Simulation summary

rSCAN predicts that Hf3NbC4 (space group Pmmm, no. 47) has a calculated band gap of 0.00 eV.

MACE-MPA-0 (machine-learned potential) gives ZrCoZn (space group Cmcm, no. 63) a volume of 15.5 Å³/atom.

DFT-PBEsol gives CoNi3Mn2 (space group P2/m, no. 10) (remark: not the ground state) a mean distance from the Mn site to its 11 nearest neighbours of 2.475 Å.

optB88-vdW predicts that WNi2 (space group Immm, no. 71) (+2% (001) biaxial strain, out-of-plane dimension fixed) has a density of states within about 0.2 eV of the Fermi level of 0.634 states/eV per atom and a mean Fermi velocity of 4.144 10⁵ m/s.

DFT-HSE06 gives LiNi2P2 (space group I4/mmm, no. 139) ((001) biaxial strain, ε = +4.5%) a calculated band gap of 0.00 eV.

DFT-HSE06 gives ZrNb (space group Fd-3m, no. 227) a calculated band gap of 0.00 eV.

Measurements on unstrained PtSn (P63/mmc) find a volume of 19.91 Å³/atom (diffraction). DFT-HSE06 gives NiAs-type PtSn ((11-20) biaxial strain, ε = -0.8%) a volume of 20.0 Å³/atom.

rVV10 predicts that CS2 (space group R-3c) (at 8 GPa) has a lowest optical phonon at the zone centre (negative if imaginary) of 41.58 cm⁻¹.

DFT (LDA) gives ZrMoSe3Te (space group P3m1) a density of states within about 0.2 eV of the Fermi level of 0.352 states/eV per atom.

BEEF-vdW gives krypton dichloride (space group P42/mnm, no. 136) (remark: doubtful) a mean electron effective mass of 1.73 m_e.

DFT (LDA) gives Sc4AsS3 (space group I4/mmm) a density of states within about 0.4 eV of the Fermi level of 0.438 states/eV per atom.

MACE-MPA-0 (machine-learned potential) gives PbZn3Se4 (space group P-43m, no. 215) a lowest optical phonon at the zone centre (negative if imaginary) of 29.04 cm⁻¹.

vdW-DF2 predicts that Li2InAlSeS3 (space group P1) has a formation energy of -1.35 eV/atom.

DFT-HSE06 predicts that Rb4Li2BiSb (space group Amm2, no. 38) ([001] axis strained uniaxially by +3%) has a lattice constant a of 6.474 Å, a lattice constant b of 11.16 Å, a lattice constant c of 9.119 Å, a density of 3.462 g/cm³, a mean distance to the nearest neighbour of 3.239 Å and a shortest distance from Sb to its first shell of neighbours of 2.703 Å.

SCAN predicts that Mo2IrNi (space group Pmmm) has a density of states within about 0.2 eV of the Fermi level of 0.652 states/eV per atom and a mean Fermi velocity of 4.022 10⁵ m/s.

rVV10 predicts that TiTeSe2S2 (space group P-1, no. 2) (constrained to the HfTeSe2S2 lattice) has a lowest optical phonon at the zone centre (negative if imaginary) of -118.9 cm⁻¹.

DFT-PBEsol gives Ta2Pd (space group P4/nmm, no. 129) (applied [001]–[100] shear of +0.75%) a lowest optical phonon at the zone centre (negative if imaginary) of 82.32 cm⁻¹.

rVV10 predicts that Pd5CdAs (space group P4/mmm) (on the lattice of Pd5InAs) has a calculated band gap of 0.00 eV.

PET-MAD-S 1.6 (machine-learned potential) predicts that Cu6SnMoSe4S4 (space group Imm2, no. 44) has a lowest optical phonon at the zone centre (negative if imaginary) of 53.75 cm⁻¹.

MACE-MPA-0 (machine-learned potential) gives Mg6Hf2ZrIn3 (space group C2/m, no. 12) (pressure: 6 GPa) a volume of 20.0 Å³/atom.

DFT-HSE06 gives TiNbC2 (space group R3m, no. 160) (constrained to the TiCrC2 lattice) a calculated band gap of 0.00 eV.

SevenNet-l3i5 (machine-learned potential) gives BaCdPt2In (space group F222, no. 22) (remark: without LO-TO splitting) a highest zone-center phonon frequency of 135 cm-1.

DFT-PBEsol predicts that LaYSc2Au4Al4 (space group C2/m, no. 12) has a density of states within about 0.4 eV of the Fermi level of 0.593 states/eV per atom, a shear modulus (Hill average) of 52.07 GPa, a Young's modulus (Hill average) of 132.6 GPa, a Poisson's ratio (Hill average) of 0.274, a longitudinal speed of sound in a polycrystal of 4.475 km/s and a transverse speed of sound in a polycrystal of 2.498 km/s.

DFT-PBEsol gives ordered Mg0.6Zn0.4O (space group Immm, no. 71) (pressure: 2 GPa) (remark: without LO-TO splitting) a highest zone-center phonon frequency of 589 cm-1.

PET-OMAD-S (machine-learned potential) predicts that In3Ga2N4As (space group R3m, no. 160) ([0001] axis strained uniaxially by +0.75%) has a volume of 16.0 Å³/atom.

r²SCAN+D3(BJ) gives pyrophyllite dehydroxylate (Al2Si4O11) ((001) biaxial strain, ε = +0.75%) a calculated band gap of 4.93 eV.

DFT-r2SCAN predicts that In2BiS (space group R-3m, no. 166) (remark: doubtful: it relaxed to a cell whose proportions differ from the given one's by over 8%) has a formation energy of -0.21 eV/atom.

DFT-HSE06 gives CdCu2O3 (space group Pmmn) a volume of 12.0 Å³/atom.

DFT-r2SCAN predicts that NbNiCuAl (space group P63mc, no. 186) (constrained to the ZrNiCuAl lattice) has a resistivity from phonons at 300 K (in the basal plane) of 124.6 μΩ cm, a resistivity from phonons at 300 K (along c) of 187.8 μΩ cm, an electron-phonon coupling constant λ of 0.757 and an electrons' mean free path at 300 K of 1.578 nm.

PET-OMAD-S (machine-learned potential) gives Zr4GaC2P (space group P-6m2) a lowest optical phonon at the zone centre (negative if imaginary) of 90.57 cm⁻¹.

BEEF-vdW predicts that Sn4PbGeSi2 (space group Cm, no. 8) ((001) biaxial strain, ε = +3%) has a volume of 32.8 Å³/atom.

DFT-r2SCAN gives HfSi6C2Ge5 (space group R3m) a volume of 18.8 Å³/atom.